Q: What does PBEsol give for RuCo3GeSi3 (space group R3, rhombohedral)?
A: The electronic DOS in a window of about ±0.2 eV centered on the Fermi energy is 0.609 states/eV per atom, the spin polarisation in the vicinity of the Fermi level is -41.58 % and the largest atomic spin magnetic moment is 0.276 μ_B.

Task: estimate the PBEsol result for Fe2AlB2 MAB phase.
Answer: cell volume per atom 8.9 Å3/atom
In the lab, it shows a volume of 9.28 Å³/atom (diffraction).

Q: What does OFR2 give for La2Ni4Al3Si (space group P-4m2, tetragonal) (remark: doubtful: it includes the strain energy of another functional's geometry)?
A: The ΔH_f is -0.58 eV atom⁻¹.

Q: What does PBEsol give for Y3NiZn2Al3 (space group P-62m, hexagonal) (-2% strain applied along the [0001] axis)?
A: The cell volume per atom is 18.9 Å3/atom.

Task: estimate the HSE06 result for R-phase BiFeO3.
Answer: computed E_g^dir 3.566 eV and largest atomic spin magnetic moment 4.065 μ_B
In experiments on BiFeO3 (R3c), the ordered moment is 4.11 μB (rhombohedrally distorted perovskite, single crystal, for Fe).

Task: estimate the HSE06 result for CsRbMnCl4Br2 (space group I-4m2, tetragonal) (constrained to the CsKMnCl4Br2 lattice).
Answer: largest atomic spin magnetic moment 3.396 μ_B

Task: estimate the PBEsol result for La5Pb2O12 (space group C2/m).
Answer: ΔH_f -2.56 eV atom⁻¹

Q: What does r²SCAN+D4 give for Cs2USe4 (space group I4/mmm, tetragonal)?
A: The computed E_g^dir is 0.415 eV.

Task: estimate the WC result for Rb2ZrI3Br3 (space group R-3m, rhombohedral) (pressure: 3 GPa).
Answer: computed band gap E_g 1.56 eV

Q: What does PBEsol give for K2NaYCl6 (space group R-3, rhombohedral)?
A: The cell volume per atom is 28.3 Å3/atom.

Q: What does HSE06+D3 give for F (space group Cmce, orthorhombic)?
A: The lattice parameter a is 5.186 angstrom, the unit-cell parameter b is 3.556 angstrom, the c lattice constant is 6.761 angstrom, the density is 2.024 g cm⁻³, the mean nearest-neighbour distance is 1.389 angstrom and the shortest bond length from F to its first coordination sphere is 1.389 angstrom.
In the lab, F2 (solid) shows a density of 1.9 g/cm³.

Task: estimate the PBEsol result for Nb3FeCu (space group Fmmm, orthorhombic) (biaxially strained by -2.25% in the (001) plane, cell otherwise fixed).
Answer: computed band gap E_g 0.00 eV

Task: estimate the GFN1-xTB (tight binding) result for rhombohedral graphite (C) (-0.75% strain applied along the [11-20] axis).
Answer: energy relative to the unstrained structure 1.627 meV atom⁻¹ and uniaxial normal stress (compression negative) -8.162 GPa

Task: estimate the HSE06 result for HfS2 (space group Pca21).
Answer: computed band gap E_g 1.95 eV
Experiment gives HfS2 (C6) a band gap of 1.96 eV (indirect).

Task: estimate the PET-OMat-S (machine-learned potential) result for BeCd6S7 (space group R3m, rhombohedral).
Answer: polycrystalline shear modulus in the Voigt-Reuss-Hill approximation 12.10 GPa, Hill-averaged Young's modulus 33.84 GPa, c11 65.76 GPa, c12 54.47 GPa, c13 38.77 GPa and c33 106.7 GPa

Q: What does PBEsol give for CuAg5As2S8 (space group C2, monoclinic) (pressure: 2 GPa)?
A: The cell volume per atom is 20.5 Å3/atom.

Q: What does PBEsol give for TiNbZn4 (space group F-43m, cubic) ((001) plane strained biaxially by -4.5%)?
A: The cell volume per atom is 13.6 Å3/atom.

Q: What does PBEsol give for CrRu3Al2 (space group Cmmm, orthorhombic)?
A: The ΔH_f is -0.41 eV atom⁻¹.

Q: What does MACE-MPA-0 (machine-learned potential) give for V2Fe3Co (space group P63/mmc, hexagonal)?
A: The cell volume per atom is 12.0 Å3/atom.

Q: What does optPBE-vdW give for Ca3Y (space group P4/nmm, tetragonal)?
A: The cell volume per atom is 38.8 Å3/atom.

Q: What does PBEsol give for Zr3Bi2Sb (space group Cmcm, orthorhombic) (-4.5% strain applied along the [010] axis)?
A: The electronic DOS in a window of about ±0.4 eV centered on the Fermi energy is 0.673 states/eV per atom, the energy relative to the unstrained structure is 29.29 meV atom⁻¹ and the uniaxial normal stress (compression negative) is -9.120 GPa.

Task: estimate the LDA (VWN) result for orthorhombic Ni2Ge.
Answer: electronic DOS in a window of about ±0.4 eV centered on the Fermi energy 0.461 states/eV per atom

Q: What does SevenNet-l3i5+D3(BJ) (machine-learned potential) give for C6H16O4P2 (space group P-1)?
A: The cell volume per atom is 8.6 Å3/atom.
In the lab, it shows a volume of 9.21 Å³/atom (294 K, diffraction).

Q: What does optPBE-vdW give for Fe9Co2Pd (space group P4/mmm)?
A: The magnetic moment is 2.21 Bohr magnetons per atom.